Calculations on In2SiO (space group I-42d) with TPSS (remark: doubtful: it includes the strain energy of another functional's geometry) yield a ΔEf of -0.35 eV atom⁻¹.
With HSE06, we obtain for Sc6Zn7 (space group R-3m) a density of states within about 0.4 eV of the Fermi energy of 0.736 states/eV per atom.
With PET-MAD-S 1.6+D3(BJ) (machine-learned potential), we obtain for C38H22 (space group P2_1/c) (2 GPa) a lowest zone-centre optic mode frequency (negative when imaginary) of 39.67 cm⁻¹.
Calculations on Zr3Ni4Ge2Si2 (space group Immm) ((010) in-plane biaxial strain of +2%) with PBEsol yield an atomic volume of 14.7 A^3/atom.
With SCAN, we obtain for BeCdHgS3 (space group P3m1) (remark: doubtful: it includes the strain energy of another functional's geometry) a ΔEf of -0.64 eV atom⁻¹.
With r2SCAN, we obtain for YPt2Ge2 (space group I4/mmm) a density of states within about 0.2 eV of the Fermi energy of 0.482 states/eV per atom.
Calculations on CClN (space group Pmmn) with rVV10 yield an atomic volume of 18.9 A^3/atom. In the lab, it shows a volume of 21.63 Å³/atom (diffraction).
Calculations on LaFI2 (space group R3m) with rev-vdW-DF2 yield a B0 of 26 GPa.
With r²SCAN+rVV10, we obtain for Cu3As2O8 (space group P-1) (remark: not the ground state) a net spin moment of 0.23 μ_B/atom.
With HSE06, we obtain for CsNbS2 (space group P-6m2) a calculated lowest direct bandgap of 1.384 eV, a VRH shear modulus G of 47.50 GPa, an isotropic Young's modulus in the Voigt–Reuss–Hill (VRH) scheme of 117.5 GPa, an elastic stiffness c11 of 143.1 GPa, an elastic stiffness c12 of 49.97 GPa and an elastic stiffness c13 of 26.28 GPa.
Calculations on TaNbCo4Mo2 (space group P-4m2) with PET-OMat-S (machine-learned potential) yield a ΔEf of 0.17 eV atom⁻¹.
Calculations on W4Se5S3 (space group Cm) with r²SCAN+D3(BJ) yield a directionally averaged hole effective mass (harmonic mean) of 0.765 mₑ.